Calculated properties

Calculations on Ga15AlSn7SiO40 [Pm] with r2SCANh yield a volume per atom of 12 A^3/atom.

Calculations on L12 Ir3Ti [Pm-3m] with DFT (r2SCAN) yield a volume per atom of 14 A^3/atom. In experiments on it, the volume is 14.36 Å³/atom (diffraction).

With r2SCAN+rVV10, we obtain for Cs2IPrTe2 [P-3m1] a volume per atom of 45 A^3/atom.

Calculations on ordered Ge0.75Si0.25O2 [P-4] with DFT (r2SCAN) yield a volume per atom of 16 A^3/atom.

With DFT (r2SCAN), we obtain for Ca3Hf5N5O3 [P4/mmm] a volume per atom of 12 A^3/atom.

With DFT (r2SCAN), we obtain for Ag2N2Ti3 [R-3m] a volume per atom of 13 A^3/atom.

With DFT (r2SCAN), we obtain for Au4BaLaNd3 [Pmmn] a volume per atom of 30 A^3/atom.

Calculations on Pb15RhS32 [I4] with hybrid DFT (HSE06) yield a volume per atom of 24 A^3/atom.

With DFT (r2SCAN), we obtain for CuMg4Zn12Be2AlTe20 [I-4] a volume per atom of 29 A^3/atom.

With DFT (r2SCAN), we obtain for Sc2PN [P63/mmc] a volume per atom of 15 A^3/atom.

Calculations on MgO5Zr2 [C2/c] with DFT (r2SCAN) yield a volume per atom of 12 A^3/atom.

Calculations on AsKMo2O12V2 [P1] with r2SCAN+rVV10 yield a volume per atom of 15 A^3/atom.

With r2SCAN+rVV10, we obtain for AsGe2Tc3 [P212121] a volume per atom of 15 A^3/atom.

With r2SCAN+rVV10, we obtain for Ge2PtRb2 [P-1] a volume per atom of 29 A^3/atom.

Calculations on GaLu4Te3 [Cmmm] with DFT-PBEsol yield a volume per atom of 26 A^3/atom.

With r2SCAN+D4, we obtain for La2O2(CO3) [C2/c] a volume per atom of 14 A^3/atom.

With hybrid DFT (HSE06), we obtain for TlCaPb2SnV3O12 [P-1] a volume per atom of 17 A^3/atom.

Calculations on Al3Eu [P63/mmc] with DFT (r2SCAN) yield a volume per atom of 21 A^3/atom.

With DFT (r2SCAN), we obtain for Hf3Zr3Os4Cd3 [I4mm] a volume per atom of 19 A^3/atom.

With hybrid DFT (HSE06), we obtain for RbTlMgSnO4 [I-4] a volume per atom of 18 A^3/atom.

With DFT (r2SCAN), we obtain for holmium oxyfluoride [Pnma] a volume per atom of 12 A^3/atom.

Calculations on V2Si2O8(OH)2·H2O [P21212] with r2SCAN+U+rVV10 yield a volume per atom of 10 A^3/atom.

Calculations on GaIn2N2Zr4 [P3m1] with DFT (r2SCAN) yield a volume per atom of 18 A^3/atom.

With r2SCAN+rVV10, we obtain for ordered Ge0.1Si0.9 [C2221] a volume per atom of 21 A^3/atom.

Calculations on HoNi6PbPt24 [P4/mmm] with DFT (r2SCAN) yield a volume per atom of 15 A^3/atom.

Calculations on Fe6Ga2W [P-31m] with DFT (r2SCAN) yield a volume per atom of 13 A^3/atom.

Calculations on KEr2CuS4 [Cmcm] with DFT (r2SCAN) yield a volume per atom of 22 A^3/atom.

With HSE06+D3, we obtain for AsSYZn [R3m] a volume per atom of 22 A^3/atom.

Calculations on Ga2Pt3Si4 [Pmmn] with DFT (r2SCAN) yield a volume per atom of 16 A^3/atom.

Calculations on O5SSn [C2/c] with hybrid DFT (HSE06) yield a volume per atom of 13 A^3/atom.

Calculations on Ir3CuAl4 [Im-3m] with DFT (r2SCAN) yield a volume per atom of 13 A^3/atom.

With DFT (r2SCAN), we obtain for ordered Hf0.5Ti0.5O2 [C2/c] a volume per atom of 10 A^3/atom.